DFT results

Experimentally, MoWSe2S2 (alloy, P63/mmc) has an optical gap of 1.74 eV (nanostructure, UV-Vis absorbance). hybrid DFT (HSE06) gives bismuth incorporated on the selenium sublattice (next to 3 W) in MoWSe₂S₂ [P3m1, trigonal] (1 in 8) a calculated widest gap near the Fermi level of 0.625 eV and a calculated gap between filled and empty levels of 0.000 eV.